Calculated properties

When orthorhombic GeNiPtSi in Pmc21, orthorhombic is calculated with r2SCAN (remark: doubtful: it includes the strain energy of another functional's geometry), the formation energy per atom is -0.45 eV per atom.

When trigonal CdEuP2Zn in P3m1, trigonal (+1.5% isotropic strain within the (11-20) plane) is calculated with PBEsol, the magnetization M is 1.40 μB/atom.

We ran r2SCAN on a two-dimensional (2D) nanosheet of SeTeTi and found that its IP is 5.79 eV.

When tetragonal NbO6Pb2Ti in P4/mmm, tetragonal (+3.6% isotropic strain within the (110) plane) is calculated with LDA, the half-trace of the in-plane stress tensor (compression negative) is 9.921 GPa.

When In2GaP3 in P3m1 is calculated with LDA (remark: doubtful: it includes the strain energy of another functional's geometry), the formation energy per atom is -0.25 eV per atom.

We ran PBE on cubic perovskite CsCaBr3 in Pm-3m and found that its atomic volume is 38.4 Å3/atom.

When tetragonal CMoSi in I4mm, tetragonal (+1.6% isotropic strain within the (001) plane) is calculated with PBE, the atomic volume is 12.5 Å3/atom.

We ran r2SCAN on monoclinic Li3Mn4NaO8 in C2/m, monoclinic and found that its maximum atom-resolved spin moment is 3.710 μ_B.

When δ2-MoN (+0.75% isotropic strain within the (11-20) plane) is calculated with rSCAN, the calculated band gap is 0.00 eV. When unstrained MoN (hexagonal, ordered, P63mc) is measured, the band gap is 0 eV (a metal, no gap).

When trigonal BrCuILi in P3m1, trigonal is calculated with PBEsol, the lowest optical phonon frequency at Γ (imaginary shown as negative) is 37.96 1/cm and the direction-averaged optical dielectric constant is 4.455.

When elpasolite Cs2F6InNa is calculated with PBEsol, the lowest optical phonon frequency at Γ (imaginary shown as negative) is 69.55 1/cm, the direction-averaged optical dielectric constant is 2.381, the long-wavelength refractive index n∞ averaged over polarisation directions is 1.543 and the birefringence n∥ − n⊥ relative to the optic axis is 0.000.

We ran MS2 on B2 RuTa and found that its atomic volume is 15.5 Å3/atom. In experiments on RuTa (Pm-3m), the volume is 16.19 Å³/atom (diffraction).

When trigonal ReS3TeW in P3m1, trigonal is calculated with PBE+D3(BJ), the DOS within ~0.2 eV of EF is 0.444 states/eV per atom, the near-EF spin polarization is 4.46 % and the maximum atom-resolved spin moment is 0.218 μ_B.

We ran PBEsol on rhombohedral FeO3Ti in R3c, rhombohedral and found that its DOS within ~0.2 eV of EF is 0.711 states/eV per atom.

We ran LAK on rutile IrO2 and found that its atomic volume is 11.1 Å3/atom. When IrO2 (P42/mnm) is measured, the volume is 10.68 Å³/atom (diffraction).

We ran PBEsol on orthorhombic Al4Co2MnNi in Cmmm, orthorhombic and found that its DOS within ~0.4 eV of EF is 0.543 states/eV per atom, its near-EF spin polarization is -25.42 % and its maximum atom-resolved spin moment is 1.315 μ_B.

When cubic AgNi2Sn in F-43m, cubic is calculated with PBE (remark: without LO-TO splitting), the highest optical phonon frequency at Γ is 184 1/cm.

When cubic O3PbZr in Pm-3m, cubic (cell parameters taken from PbTiO3) is calculated with PBE, the mean nearest-neighbor separation is 2.149 Å and the average Zr-site bond length (6 nearest neighbors) is 1.984 Å.

When chalcopyrite CuAlSe2 in I-42d (+3% biaxial strain in the (001) plane) is calculated with PET-OMAD-S (machine-learned potential), the atomic volume is 21.7 Å3/atom. Experimentally, unstrained CuAlSe2 (I-42d) has a volume of 21.54 Å³/atom (diffraction).

When rhombohedral BInNSb in R3m, rhombohedral is calculated with PET-OMat-S (machine-learned potential), the Voigt–Reuss–Hill shear modulus is 43.34 GPa, the VRH Young's modulus is 110.7 GPa, the elastic modulus C11 is 158.0 GPa, the elastic modulus C12 is 52.37 GPa, the elastic modulus C13 is 35.88 GPa and the elastic modulus C33 is 182.3 GPa.

When orthorhombic CaO6PbTi2 in Pmm2, orthorhombic is calculated with LDA (remark: doubtful), the electron effective mass is 0.94 m_e.

When PtMn2 in Immm (on the lattice of PtNi2) is calculated with PBE, the DOS within ~0.2 eV of EF is 1.363 states/eV per atom, the ⟨vF⟩ is 2.753 10⁵ m/s, the near-EF spin polarization is -3.32 % and the maximum atom-resolved spin moment is 0.918 μ_B.

When orthorhombic In2N4ScY in Fmmm, orthorhombic is calculated with PET-OMat-S (machine-learned potential), the atomic volume is 13.1 Å3/atom.

We ran PBEsol on zinc-blende AlP in F-43m (+2% biaxial strain in the (001) plane, other dimensions held) and found that its lowest optical phonon frequency at Γ (imaginary shown as negative) is 414.2 1/cm, its direction-averaged optical dielectric constant is 8.384, its long-wavelength refractive index n∞ averaged over polarisation directions is 2.896 and its birefringence n∥ − n⊥ relative to the optic axis is -0.019. As measured, unstrained AlP (F-43m) has an electronic permittivity of 7.54. As measured, unstrained AlP (zincblende, F-43m) has a refractive index of 3 (at 500 nm).